{"compound": "Mo2S3Se", "space_group": "P-3m1", "method": "DFT (PBE)", "calculated E_g^dir [eV]": 0.903}
{"compound": "scandium zinc indium oxide ScZnInO4", "space_group": "R3m", "method": "SevenNet-l3i5 (machine-learned potential)", "G_Hill [GPa]": 50.38, "Hill-averaged Young's modulus [GPa]": 134.9, "stiffness matrix element C11 [GPa]": 222.3, "stiffness matrix element C12 [GPa]": 132.9, "stiffness matrix element C13 [GPa]": 86.10, "stiffness matrix element C33 [GPa]": 209.3}
{"compound": "SnMgSiGeN4", "space_group": "Cm", "system": "-1% isotropic strain within the (001) plane", "method": "r2SCAN meta-GGA", "m_e* [mₑ]": 0.59}
{"compound": "Hf2S3O", "space_group": "P21", "system": "+1.2% biaxial strain in the (001) plane", "method": "HSE06@PBE", "calculated bandgap [eV]": 2.3}
{"compound": "cesium iron fluoride Cs2FeF4", "space_group": "I4/mmm", "method": "r2SCAN meta-GGA", "magnetic moment per atom [μB per atom]": 0.0}
{"compound": "tantalum vanadium selenide TaVSe5", "space_group": "I4mm", "method": "PET-OMAD-S (machine-learned potential)", "minimum optical phonon frequency ω_min at the Γ point (imaginary modes negative) [cm^-1]": -25.70}
{"compound": "MoTaS4", "system": "sheet", "method": "DFT (PBEsol)", "WF [eV]": 6.0}
{"compound": "cubic InP", "space_group": "F-43m", "experiment": "microindentation hardness = 540 kgf/mm², longitudinal speed of sound = 5.13 km/s, transverse speed of sound = 3.103 km/s (zincblende, 300 K, one of two shear modes), Debye temperature = 321 K (zincblende, 0 K)", "method": "PET-OMAD-S+D3(BJ) (machine-learned potential)", "Vickers hardness H_V from an empirical formula [GPa]": 4.716, "polycrystalline longitudinal sound velocity [km s⁻¹]": 4.794, "polycrystalline transverse sound velocity [km s⁻¹]": 2.524, "Debye temperature Θ_D from the average sound velocity [K]": 288.6}
{"compound": "bismuth niobium oxide BiNbO2", "space_group": "R-3m", "method": "DFT (PBEsol)", "formation energy per atom [eV/atom]": -1.6}
{"compound": "AuSbSe2", "space_group": "P3m1", "method": "AM05", "cell volume per atom [Å³/atom]": 29}
{"compound": "Ru-Pt-Ni-Al compound Ru4Pt2NiAl7", "space_group": "P4mm", "system": "4 GPa", "method": "r2SCAN meta-GGA", "volume change [%]": -1.807}
{"compound": "cobalt palladium silicide Co2Pd3Si10", "space_group": "I4/mmm", "method": "SevenNet-l3i5 (machine-learned potential)", "remark": "doubtful: it relaxed to a cell whose proportions differ from the given one's by over 8%", "bulk modulus K [GPa]": 133}
{"compound": "In4Ga2P3As3", "space_group": "Cm", "system": "[001] axis strained uniaxially by +2%", "method": "r2SCAN meta-GGA", "strain-induced change in total energy [meV atom⁻¹]": 2.101, "longitudinal stress in uniaxial tension (+) or compression (−) [GPa]": 1.395}
{"compound": "HfTi3N4", "space_group": "Cmmm", "system": "+1% biaxial strain in the (100) plane", "method": "PET-OMat-S (machine-learned potential)", "cell volume per atom [Å³/atom]": 10}
{"compound": "ScCu2InO4", "space_group": "C2/m", "system": "+2.4% biaxial strain in the (100) plane", "method": "DFT (PBEsol)", "first-shell O bond distance (max.) [Å]": 1.820, "(100) out-of-plane strain [%]": -1.535}
{"compound": "hafnium tin oxide HfSn3O8", "space_group": "P-4m2", "method": "DFT (PBE)", "cell volume per atom [Å³/atom]": 12}
{"compound": "InSbS3", "space_group": "C2/m", "method": "r2SCAN+D3(BJ)", "remark": "doubtful", "density of electronic states g(E) within roughly 0.2 eV on either side of the Fermi level [states/eV per atom]": 0.150}
{"compound": "indium gallium scandium nitride InGaSc2N4", "space_group": "P3m1", "method": "HSE06 hybrid DFT", "calculated bandgap [eV]": 2.3}
{"compound": "gallium aluminum sulfide GaAl3S4", "space_group": "I-42m", "system": "7.5 GPa", "method": "rev-vdW-DF2", "density of electronic states g(E) within roughly 0.2 eV on either side of the Fermi level [states/eV per atom]": 0.083}
{"compound": "PbBr2", "space_group": "P42/mnm", "system": "-1% biaxial strain in the (001) plane", "experiment": "unstrained PbBr2 (Pnma): density = 6.66 g/cm³ (298 K)", "method": "DFT (PBEsol)", "lattice parameter a [Å]": 6.979, "cell length c [Å]": 4.575, "theoretical density [g/cc]": 5.470, "avg. NN distance r_NN [Å]": 2.984, "shortest Br–X distance (X in the first shell) [Å]": 2.984, "first-shell Br bond distance (max.) [Å]": 3.006}
{"compound": "PtCuAl2", "space_group": "Cm", "method": "DFT (PBE)", "mean Pt-site bond distance (CN = 12) [Å]": 2.759}
{"compound": "8H-SiC", "space_group": "P63mc", "system": "-0.8% biaxial strain in the (10-10) plane", "experiment": "unstrained SiC (α, P63mc): electron mass = 0.6 m_e (averaged effective mass)", "method": "GFN1-xTB (tight binding)", "m_e* [mₑ]": 0.52}
{"compound": "Heusler MnCo2Ge", "experiment": "ordered moment = 3.6 μB (L21, for Mn)", "method": "LAK", "density of electronic states g(E) within roughly 0.2 eV on either side of the Fermi level [states/eV per atom]": 0.384, "average electron speed at the Fermi level [10⁵ m/s]": 5.121, "spin polarization near the Fermi level [%]": 30.81, "max. atomic spin moment m_s [μ_B]": 3.319}
{"compound": "SnGe4SiN8", "space_group": "Pm", "method": "MACE-MPA-0+D3(BJ) (machine-learned potential)", "remark": "without LO-TO splitting", "highest Γ-point phonon frequency [cm^-1]": 878}
{"compound": "Zn-Pt-Ag-Ga compound ZnPtAgGa", "space_group": "F-43m", "method": "MACE-MPA-0 (machine-learned potential)", "remark": "without LO-TO splitting", "highest Γ-point phonon frequency [cm^-1]": 155}
{"compound": "lithium chromium manganese oxide Li4Cr3Mn3O12", "space_group": "F222", "method": "r2SCAN meta-GGA", "magnetic moment per atom [μB per atom]": 0.9}
{"compound": "lithium cobalt carbide LiCo3C", "space_group": "Pm-3m", "system": "ferromagnetic order", "method": "MS2", "density of electronic states g(E) within roughly 0.2 eV on either side of the Fermi level [states/eV per atom]": 0.308, "spin polarization near the Fermi level [%]": -14.99, "max. atomic spin moment m_s [μ_B]": 1.647}
{"compound": "indium scandium aluminum oxide In2ScAlO6", "space_group": "Cm", "system": "[100] axis strained uniaxially by -2%", "method": "DFT-LDA", "m_e* [mₑ]": 0.29}
{"compound": "HfMoO4", "space_group": "Pc", "method": "MS2", "remark": "doubtful: it includes the strain energy of another functional's geometry", "formation energy per atom [eV/atom]": -2.6}
{"compound": "HfSnO4", "space_group": "R-3m", "method": "DFT (PBEsol)", "cell volume per atom [Å³/atom]": 11}
{"compound": "iridium zinc boride Ir2ZnB2", "space_group": "I4/mmm", "experiment": "a = 2.963, c = 12.621 Å (diffraction)", "method": "DFT (PBE)", "lattice parameter a [Å]": 2.989, "cell length c [Å]": 12.72, "theoretical density [g/cc]": 13.77, "avg. NN distance r_NN [Å]": 2.241, "shortest Ir–X distance (X in the first shell) [Å]": 2.156, "first-shell Ir bond distance (max.) [Å]": 2.156}
{"compound": "yttrium iron sulfide YFeS3", "space_group": "Pm-3m", "method": "DFT (PBE)", "density of electronic states g(E) within roughly 0.2 eV on either side of the Fermi level [states/eV per atom]": 0.823, "spin polarization near the Fermi level [%]": -70.62, "max. atomic spin moment m_s [μ_B]": 2.277}